First-principles data

[DFT-LDA] InTa3 (Cmmm, #65) (remark: doubtful: it includes the strain energy of another functional's geometry): ΔEf = 0.1 eV per atom
[HISS] Sn2Ni2ScLa (P-3m1, #164), at 2 GPa: density of states within about 0.2 eV of the Fermi energy = 0.288 states/eV per atom
[r2SCAN meta-GGA] Ni4Ag (R-3m): elastic stiffness coefficient c13 = 101.4 GPa, elastic stiffness coefficient c33 = 301.0 GPa, elastic stiffness coefficient c44 = 56.29 GPa, largest local magnetic moment (spin contribution) = 0.836 μ_B, VRH Poisson's ratio = 0.321, longitudinal wave speed cL in a polycrystal = 5.383 km s⁻¹
[HSE06 hybrid DFT] FeGaO3 (P63/mmc) (remark: not the ground state): total magnetic moment per atom = 1.0 μB/atom; vs experimental value: FeGaO3 (orthorhombic Pc2_1n, Pna21): saturation moment per atom 0.09 μB (ceramic, 5 K, vibrating sample magnetometry)
[WC] Ni2YGe (P63/mmc, #194): density of states within about 0.2 eV of the Fermi energy = 0.652 states/eV per atom
[TPSSh] magnesium fluorotitanate (Fm-3m, #225): theoretical E_gap = 6.0 eV
[HSE06 hybrid DFT] hexagonal yttrium disilicide: density of states within about 0.2 eV of the Fermi energy = 0.560 states/eV per atom, ⟨vF⟩ = 7.184 10⁵ m/s
[DFT (PBEsol)] Cu3SrO4 (Cmmm, #65), uniaxial strain ε = -1% along [010] (remark: doubtful): strain energy = 0.964 meV atom⁻¹, uniaxial normal stress (compression negative) = -2.358 GPa
[vdW-DF-cx] MgPd2Ga (P4/mmm): theoretical E_gap = 0.0 eV
[r2SCAN meta-GGA] PtRuMoW (Ama2, #40), with the lattice vectors of NbMoRuPt: density of states within about 0.2 eV of the Fermi energy = 0.706 states/eV per atom
[DFT (PBEsol)] TiIn (P4/mmm): crystal density = 7.333 g/cm3, nearest-neighbor distance averaged over all atoms = 2.957 angstrom, a-axis lattice constant = 2.957 angstrom, length of lattice vector c = 4.212 angstrom, ⟨d⟩ from the Ti site to its 12 NNs = 2.964 angstrom
[PET-OMAD-S (machine-learned potential)] TlSr (Pm-3m, #221) (remark: without LO-TO splitting): highest optical phonon frequency at Γ = 90 1/cm
[r2SCAN meta-GGA] ordered Sc0.5In0.5N (R3m, #160): ΔEf = -1.0 eV per atom
[HISS] Ga2InBP4 (R3m, #160), (0001) plane strained biaxially by +1%: theoretical minimum vertical band gap = 1.220 eV, strain energy = 2.418 meV atom⁻¹, direction-averaged in-plane stress σip (positive for tension) = 2.000 GPa
[HSE06 hybrid DFT] TiScP (P4/nmm, #129): theoretical E_gap = 0.0 eV
[optB86b-vdW] Cu2GeTe3 (Imm2), -0.75% uniaxial strain along [001]: theoretical E_gap = 0.0 eV
[DFT (PBEsol)] Al2CuSe4 (I-42m, #121): ΔEf = -0.6 eV per atom
[DFT (PBEsol)] Nb2GaAlO8 (Cm, #8): cell volume per atom = 12 Å³/atom
[DFT (PBEsol)] AuTi3N2 (P63/mmc, #194): lowest q = 0 optical phonon frequency ν_opt (minus sign if imaginary) = 56.50 1/cm, phonon-limited in-plane resistivity ρab at 300 K = 38.53 μΩ·cm, ρc (phonon-limited, 300 K) = 40.93 μΩ·cm, electron-phonon coupling constant λ = 0.617, electron mean free path (EMFP) at 300 K = 3.144 nm
[HSE06+D3(BJ)] Bi2SbAsSe2Te4 (Pm, #6): ΔEf = -0.2 eV per atom
[r²SCAN+rVV10] Ni2C (Pnnm, #58): density of states within about 0.2 eV of the Fermi energy = 0.233 states/eV per atom
[RPA@PBEsol] FePdP (P4/nmm) (remark: doubtful: it includes the strain energy of another functional's geometry): ΔEf = -0.4 eV per atom
[SevenNet-0+D3(BJ) (machine-learned potential)] BiNa2LiCl6 (R3, #146): elastic stiffness coefficient c44 = 8.94 GPa, VRH Poisson's ratio = 0.360, longitudinal wave speed cL in a polycrystal = 3.339 km s⁻¹, polycrystalline transverse sound velocity = 1.563 km s⁻¹, Debye temperature from elastic constants = 180.1 K
[SevenNet-0 (machine-learned potential)] ZrHfY2Sb2 (Immm, #71): highest zone-center phonon frequency of the computed cell = 156.8 1/cm, excess enthalpy over a mechanical mixture of I4/mmm YZrSb and I4/mmm YHfSb = -0.837 meV atom⁻¹
[HSE06 hybrid DFT] WTiC2 (P-6): cell volume per atom = 11 Å³/atom
[MS-PBEl] W2AuPd3 (Pmm2): density of states within about 0.2 eV of the Fermi energy = 0.496 states/eV per atom
[DFT (PBEsol)] ordered Sr0.8Ba0.2O (I4/mmm, #139): cell volume per atom = 18 Å³/atom
[HSE06 hybrid DFT] YLaCN2O2 (P3m1, #156), at 20 GPa: a-axis lattice constant = 3.677 angstrom, length of lattice vector c = 7.982 angstrom, crystal density = 5.326 g/cm3, nearest-neighbor distance averaged over all atoms = 1.778 angstrom, d_min(N–first shell) = 1.208 angstrom, longest N bond length in the first coordination shell = 1.210 angstrom
[r2SCAN meta-GGA] Ni2Ge3O8 (C2/m, #12) (remark: doubtful: two programs disagree under PBEsol): theoretical E_gap = 2.2 eV
[M05-2X] aurous sulfide (Pn-3m, #224): theoretical E_gap = 5.3 eV
[rVV10] BiSc2SbSe4Te2 (Cm, #8): cell volume per atom = 29 Å³/atom
[DFT-LDA] Cu2Si2S3O3 (Pmm2, #25): total magnetic moment per atom = 0.0 μB/atom